Calculated properties

* Sn3TiSSe7 (space group P3m1): r2SCAN+D3(BJ) (remark: doubtful) unit-cell parameter c 24.57 Å
* SiGe (space group P-6m2), +0.75% biaxial strain in the (10-10) plane: HSE06 hybrid DFT unit-cell parameter c 12.94 Å, ρ_calc 3.880 g/cc, average distance from each atom to its closest neighbor 2.395 Å, shortest Ge nearest-neighbour distance 2.399 Å, maximum first-shell Ge–neighbour separation r_max 2.490 Å, perpendicular strain ε⊥ along the (10-10) normal -0.321 %
* Pt2Si3 (space group P63/mmc), uniaxially strained by -0.5% along [11-20]: r2SCAN meta-GGA unit-cell parameter c 12.02 Å, ρ_calc 9.913 g/cc, average distance from each atom to its closest neighbor 2.461 Å, shortest Si nearest-neighbour distance 2.419 Å, maximum first-shell Si–neighbour separation r_max 2.738 Å, average transverse strain 0.202 %; vs lab value: Pt2Si3 (P63/mmc): a = 3.841, c = 11.924 Å (film, X-ray diffraction)
* MgPd3Cu2 (space group P-3m1), +4.5% biaxial strain in the (10-10) plane: r2SCAN meta-GGA unit-cell parameter c 5.485 Å, ρ_calc 8.948 g/cc, average distance from each atom to its closest neighbor 2.581 Å, shortest Cu nearest-neighbour distance 2.570 Å, maximum first-shell Cu–neighbour separation r_max 2.815 Å, perpendicular strain ε⊥ along the (10-10) normal -3.799 %
* LuY3La2O9 (space group P3m1), +1.6% (10-10) biaxial strain: HSE06 hybrid DFT unit-cell parameter c 18.09 Å, ρ_calc 6.601 g/cc, average distance from each atom to its closest neighbor 2.288 Å, shortest O nearest-neighbour distance 2.214 Å, maximum first-shell O–neighbour separation r_max 3.206 Å, perpendicular strain ε⊥ along the (10-10) normal -1.924 %
* CdAu2SiS4 (space group I-42m): DFT (PBEsol) (remark: doubtful) unit-cell parameter c 10.96 Å
* CuCaAsF (space group P4/nmm), uniaxially strained by -1% along [100]: r2SCAN meta-GGA unit-cell parameter c 9.120 Å, ρ_calc 5.036 g/cc, average distance from each atom to its closest neighbor 2.378 Å, shortest Ca nearest-neighbour distance 2.309 Å, maximum first-shell Ca–neighbour separation r_max 2.322 Å, average transverse strain 0.357 %
* chalcopyrite copper aluminium diselenide (space group I-42d), +3% (100) biaxial strain: HSE06 hybrid DFT unit-cell parameter c 11.37 Å, ρ_calc 4.608 g/cc, average distance from each atom to its closest neighbor 2.429 Å, shortest Al nearest-neighbour distance 2.415 Å, maximum first-shell Al–neighbour separation r_max 2.419 Å, perpendicular strain ε⊥ along the (100) normal -3.497 %; vs lab value: unstrained CuAlSe2 (chalcopyrite, I-42d): a = 5.617, c = 10.92 Å (298 K), density 4.7 g/cm³
* AlGa6As6Sb (space group R3m), -1.5% (11-20) biaxial strain: r2SCAN meta-GGA unit-cell parameter c 68.53 Å, ρ_calc 5.219 g/cc, average distance from each atom to its closest neighbor 2.439 Å, shortest Ga nearest-neighbour distance 2.418 Å, maximum first-shell Ga–neighbour separation r_max 2.613 Å, perpendicular strain ε⊥ along the (11-20) normal 0.862 %
* Al12NiCu (space group R-3), uniaxially strained by -1% along [11-20]: r2SCAN meta-GGA unit-cell parameter c 13.61 Å, ρ_calc 3.552 g/cc, average distance from each atom to its closest neighbor 2.695 Å, shortest Cu nearest-neighbour distance 2.726 Å, maximum first-shell Cu–neighbour separation r_max 2.786 Å
* Ga3Al2As5 (space group I-4m2), +3% uniaxial strain along [100]: r2SCAN meta-GGA unit-cell parameter c 27.92 Å, ρ_calc 4.572 g/cc, average distance from each atom to its closest neighbor 2.457 Å, shortest Al nearest-neighbour distance 2.454 Å, maximum first-shell Al–neighbour separation r_max 2.482 Å, average transverse strain -0.691 %
* ordered Mg0.4Cd0.2Zn0.4Se (space group I-4m2), uniaxially strained by +2.4% along [100]: HSE06 hybrid DFT unit-cell parameter c 29.08 Å, ρ_calc 4.437 g/cc, average distance from each atom to its closest neighbor 2.538 Å, shortest Mg nearest-neighbour distance 2.560 Å, maximum first-shell Mg–neighbour separation r_max 2.578 Å, average transverse strain -0.770 %
* GaIn6N7 (space group R3), uniaxially strained by -2.4% along [1-100]: r2SCAN meta-GGA unit-cell parameter c 8.578 Å, ρ_calc 6.852 g/cc, average distance from each atom to its closest neighbor 2.082 Å, shortest Ga nearest-neighbour distance 1.961 Å, maximum first-shell Ga–neighbour separation r_max 1.973 Å, average transverse strain 0.738 %
* 1T-platinum(IV) sulfide (space group P-3m1), +2% (10-10) biaxial strain: HSE06+D3 unit-cell parameter c 5.223 Å, ρ_calc 7.532 g/cc, average distance from each atom to its closest neighbor 2.368 Å, shortest S nearest-neighbour distance 2.368 Å, maximum first-shell S–neighbour separation r_max 2.382 Å, perpendicular strain ε⊥ along the (10-10) normal -0.833 %; vs lab value: unstrained PtS2 (CdI2 type (C6), P-3m1): a = 3.54, c = 5.02 Å; unstrained PtS2 (P-3m1): density 7.66 g/cm³ (298 K)
* ordered Mg0.2Cd0.8O (space group I4/m), uniaxially strained by -2% along [100]: HSE06 hybrid DFT unit-cell parameter c 4.668 Å, ρ_calc 7.423 g/cc, average distance from each atom to its closest neighbor 2.210 Å, shortest Mg nearest-neighbour distance 2.127 Å, maximum first-shell Mg–neighbour separation r_max 2.334 Å, average transverse strain 0.702 %
* ordered Sn0.5Ge0.5Se0.5Te0.5 (space group R3m), +2% (10-10) biaxial strain: HSE06 hybrid DFT unit-cell parameter c 22.20 Å, ρ_calc 5.812 g/cc, average distance from each atom to its closest neighbor 2.807 Å, shortest Te nearest-neighbour distance 2.813 Å, maximum first-shell Te–neighbour separation r_max 2.850 Å, perpendicular strain ε⊥ along the (10-10) normal -1.338 %
* Pd2Ta5 (space group I4/mmm), uniaxially strained by +2.4% along [100]: r2SCAN meta-GGA unit-cell parameter c 22.06 Å, ρ_calc 15.39 g/cc, average distance from each atom to its closest neighbor 2.781 Å, shortest Ta nearest-neighbour distance 2.724 Å, maximum first-shell Ta–neighbour separation r_max 3.365 Å, average transverse strain -0.907 %
* Li2IrMg (space group P4/mmm): DFT (PBEsol) (remark: doubtful) unit-cell parameter c 4.142 Å
* Al3Ru2 (space group I4/mmm), uniaxially strained by -0.75% along [100]: r2SCAN meta-GGA unit-cell parameter c 14.29 Å, ρ_calc 6.983 g/cc, average distance from each atom to its closest neighbor 2.536 Å, shortest Ru nearest-neighbour distance 2.508 Å, maximum first-shell Ru–neighbour separation r_max 3.084 Å, average transverse strain 0.202 %
* Hf2FeCo (space group P4/mmm): DFT (PBEsol) (remark: doubtful) unit-cell parameter c 6.184 Å
* selenium(IV) oxide (space group Pmc21), -1% (010) biaxial strain: HSE06+D3 (remark: doubtful: two programs disagree under rev-vdW-DF2) unit-cell parameter c 7.725 Å
* AgSc4AlSe8 (space group P-42m), -2.4% uniaxial strain along [100]: HSE06 hybrid DFT unit-cell parameter c 11.57 Å, ρ_calc 3.830 g/cc, average distance from each atom to its closest neighbor 2.488 Å, shortest Ag nearest-neighbour distance 2.676 Å, maximum first-shell Ag–neighbour separation r_max 2.676 Å, average transverse strain 0.985 %
* BiCu2TlCl6 (space group R-3): r2SCAN meta-GGA (remark: doubtful) unit-cell parameter c 21.46 Å
* NiAs-type MgTe (space group P63/mmc), +2% uniaxial strain along [11-20]: HSE06 hybrid DFT unit-cell parameter c 6.809 Å, ρ_calc 4.803 g/cc, average distance from each atom to its closest neighbor 2.948 Å, shortest Te nearest-neighbour distance 2.948 Å, maximum first-shell Te–neighbour separation r_max 2.985 Å, average transverse strain -0.557 %; vs lab value: unstrained MgTe (wurtzite, P63mc): density 3.85 g/cm³
* Ti2Te3 (space group R-3), +3% (10-10) biaxial strain: r2SCAN meta-GGA unit-cell parameter c 19.58 Å, ρ_calc 6.018 g/cc, average distance from each atom to its closest neighbor 2.781 Å, shortest Ti nearest-neighbour distance 2.770 Å, maximum first-shell Ti–neighbour separation r_max 3.127 Å, perpendicular strain ε⊥ along the (10-10) normal -1.791 %
* ordered TiP0.5Sb0.5 (space group P63/mmc), uniaxially strained by -1% along [11-20]: r2SCAN meta-GGA unit-cell parameter c 12.60 Å, ρ_calc 5.745 g/cc, average distance from each atom to its closest neighbor 2.538 Å, shortest Sb nearest-neighbour distance 2.813 Å, maximum first-shell Sb–neighbour separation r_max 2.819 Å, average transverse strain 0.279 %
* scandium phosphide (space group P-6m2), uniaxially strained by -1.5% along [11-20]: r2SCAN meta-GGA unit-cell parameter c 3.349 Å, ρ_calc 3.238 g/cc, average distance from each atom to its closest neighbor 2.694 Å, shortest P nearest-neighbour distance 2.694 Å, maximum first-shell P–neighbour separation r_max 2.706 Å, average transverse strain 0.339 %; vs lab value: unstrained ScP (NaCl type, Fm-3m): density 3.365 g/cm³ (powder, x-ray density)
* C14 Laves phase Co2Ta, +2.4% (10-10) biaxial strain: r2SCAN meta-GGA unit-cell parameter c 7.891 Å, ρ_calc 13.01 g/cc, average distance from each atom to its closest neighbor 2.470 Å, shortest Co nearest-neighbour distance 2.329 Å, maximum first-shell Co–neighbour separation r_max 2.416 Å, perpendicular strain ε⊥ along the (10-10) normal -1.778 %; vs lab value: unstrained Co2Ta (α, MgZn2 type, P63/mmc): a = 4.797, c = 7.827 Å (X-ray diffraction), density 12.73 g/cm³ (X-ray density, X-ray diffraction)
* 1T-platinum diselenide (space group P-3m1): r2SCAN+D3(BJ) (remark: doubtful) unit-cell parameter c 5.213 Å; vs lab value: a = 3.728, c = 5.081 Å (Cd(OH)2 type, 293 K, X-ray powder diffraction)
* Pd2NiLa3Mg3 (space group P-62m), +1% (10-10) biaxial strain: r2SCAN meta-GGA unit-cell parameter c 4.174 Å, ρ_calc 5.927 g/cc, average distance from each atom to its closest neighbor 2.920 Å, shortest La nearest-neighbour distance 3.102 Å, maximum first-shell La–neighbour separation r_max 3.469 Å, perpendicular strain ε⊥ along the (10-10) normal -1.240 %
* C6H8O4 (space group P1): r2SCAN+D3(BJ) unit-cell parameter c 8.130 Å, ρ_calc 1.536 g/cc, average distance from each atom to its closest neighbor 1.094 Å, shortest O nearest-neighbour distance 0.975 Å, maximum first-shell O–neighbour separation r_max 1.440 Å; vs lab value: a = 4.558, b = 4.747, c = 8.15 Å (293 K, X-ray diffraction, on the paper's own axes)
* P3Cl14Br (space group I4/m), uniaxially strained by -2% along [110]: HSE06 hybrid DFT unit-cell parameter c 12.71 Å, ρ_calc 2.171 g/cc, average distance from each atom to its closest neighbor 2.108 Å, shortest P nearest-neighbour distance 1.943 Å, maximum first-shell P–neighbour separation r_max 2.143 Å